Simulation summary

| crystal | symmetry | case | functional | remark | result | measured |
|---|---|---|---|---|---|---|
| ordered RhSbSe₀.₂₅S₀.₇₅ | R3 | - | r2SCAN meta-GGA | - | hole effective mass (harmonic mean over directions) 0.404 m_e | - |
| Ga₃Se₂S | P3m1 | - | PET-OMat-S+D3(BJ) (machine-learned potential) | - | bulk modulus 32 GPa | - |
| C₆H₁₆O₁₄ | P1̄ | at 4 GPa | rVV10 | - | m_e* 0.67 m_e | - |
| BaRhIrSn₂ | I4̄m2 | +2.4% (100) biaxial strain | r2SCAN meta-GGA | - | electronic density of states near the Fermi level (within about 0.2 eV) 0.351 states/eV per atom; strain energy 9.339 meV/atom; ⟨σ_∥⟩ (tension positive) 2.448 GPa | - |
| Li₅HF₄ | C2/m | - | r2SCAN meta-GGA | - | m_e* 0.88 m_e | - |
| Nb₄CuTe₈ | F4̄3m | - | r2SCAN meta-GGA | - | bulk modulus 62 GPa | - |
| Pb2Zn2Se3Te | P3m1 | - | PET-OMat-S (machine-learned potential) | - | volume per atom 32 A^3/atom | - |
| ordered Cd₀.₅Hg₀.₅S₀.₇₅Te₀.₂₅ | Pmmm | - | TM | - | volume per atom 22 A^3/atom | - |
| Ce₂GaAl₄Si | Amm2 | - | SevenNet-l3i5 (machine-learned potential) | doubtful: it relaxed to a cell whose proportions differ from the given one's by over 8% | arithmetic mean of the Voigt and Reuss shear moduli 33.91 GPa; E_Hill 89.09 GPa; ν (Hill average) 0.314; polycrystalline longitudinal sound velocity 4.957 km/s; polycrystalline shear wave velocity 2.583 km/s; Debye temperature from elastic wave velocities 317.8 K | - |
| Mg₂Au₂Ga | Immm | +2% (010) biaxial strain | mBEEF | - | electronic density of states near the Fermi level (within about 0.2 eV) 0.292 states/eV per atom; strain energy 6.281 meV/atom; ⟨σ_∥⟩ (tension positive) 2.974 GPa | - |
| Zn₂SiO₄-II | - | uniaxial [001] strain of -2% | DFT (PBEsol) | - | static k value 9 | unstrained Zn2SiO4 (willemite, R-3): static permittivity = 6.6 (ceramic, millimetre-wave frequency) |
| CrV₂WN₄ | P6̄m2 | uniaxial [0001] strain of +1.5% | SOGGA | - | volume per atom 9 A^3/atom | - |
| Sc₄AlC₂Pb | P6̄m2 | - | PET-OMAD-S (machine-learned potential) | - | bulk modulus 79 GPa | - |
| HfZrTiRuN4 | P2/m | +1.5% biaxial strain in the (001) plane | r2SCAN meta-GGA | - | longest Ru–X distance (X = first-shell neighbor) 2.213 Å; perpendicular strain ε_⊥ along the (001) normal -1.471 % | - |
| ordered Fe₃Ga₀.₅Al₀.₅ | P4/mmm | - | AM05 | - | volume per atom 12 A^3/atom | - |
| AgCu₃Zn₄ | P4/mmm | uniaxial [001] strain of -0.75% | DFT-LDA | - | computed E_gap 0.0 eV | - |
| mitrofanovite Pt3Te4 | R-3m | at 1 GPa | SOGGA | - | electronic density of states near the Fermi level (within about 0.2 eV) 0.312 states/eV per atom | - |
| Ni₂Si | Pnma | -0.75% (100) biaxial strain | r2SCAN meta-GGA | - | longest Si–X distance (X = first-shell neighbor) 2.749 Å; perpendicular strain ε_⊥ along the (100) normal 1.072 % | - |
| EuGaPb | P6₃/mmc | - | r2SCAN meta-GGA | doubtful: it includes the strain energy of another functional's geometry | E_form -0.6 eV atom⁻¹ | - |
| CrNi₆Sb | P4/mmm | - | DFT (PBEsol) | - | volume per atom 12 A^3/atom | - |
| spinel ZnGa₂O₄ | - | under uniaxial strain of +1.6% in the [001] direction, other dimensions fixed | vdW-DF3-opt1 | - | m_e* 0.22 m_e | - |
| V₃B₄ | Immm | at 2 GPa | r2SCAN meta-GGA | - | volume per atom 8 A^3/atom | V3B4 (Immm) at ambient pressure: volume = 8.62 Å³/atom (295 K, diffraction) |
| TaGeNi₁₂Ga₂ | I4/mmm | -3% (001) biaxial strain | r2SCAN meta-GGA | - | electronic density of states near the Fermi level (within about 0.4 eV) 0.714 states/eV per atom; strain energy 15.87 meV/atom; ⟨σ_∥⟩ (tension positive) -8.262 GPa | - |
| Mg₅PdIn₂ | I4/mmm | +1% (001) biaxial strain | mBEEF | - | computed E_gap 0.0 eV | - |
| ordered Cd₀.₆Zn₀.₄Se₀.₆Te₀.₄ | Cm | uniaxial [100] strain of -0.75% | DFT (PBEsol) | - | volume per atom 28 A^3/atom | - |
| NaBaCdP | P4/nmm | - | r2SCAN meta-GGA | without LO-TO splitting | highest Γ-point phonon frequency 206 cm⁻¹ | - |
| hexachlorobenzene (C₆Cl₆) | - | - | rVV10 | - | m_e* 0.72 m_e | - |
| Co2AgNi5 | P2 | +1.5% biaxial strain in the (001) plane | EAM (force field) | - | strain energy 4.262 meV/atom; ⟨σ_∥⟩ (tension positive) 3.625 GPa | - |
| Ba₄HfSn₂RuO₁₂ | R3̄m | - | mBJ | - | magnetic moment 0.1 μ_B/atom | - |
| ordered LaGe₀.₂₅Si₀.₇₅ | Pmm2 | - | HISS | - | electronic density of states near the Fermi level (within about 0.2 eV) 0.646 states/eV per atom | - |
| MgLaLuO₄ | Aem2 | at 6 GPa | r2SCAN meta-GGA | - | cell length a 5.497 Å; lattice constant b 5.328 Å; unit cell dimension c 11.78 Å; calculated density 7.745 g/cc; average nearest-neighbor distance 2.056 Å; minimum first-shell coordination distance d_min of Mg 1.930 Å | - |
| CdSnO₃ | R3c | 100% unlike-species pairs, R3 ordering | r2SCAN meta-GGA | - | volume per atom 12 A^3/atom | - |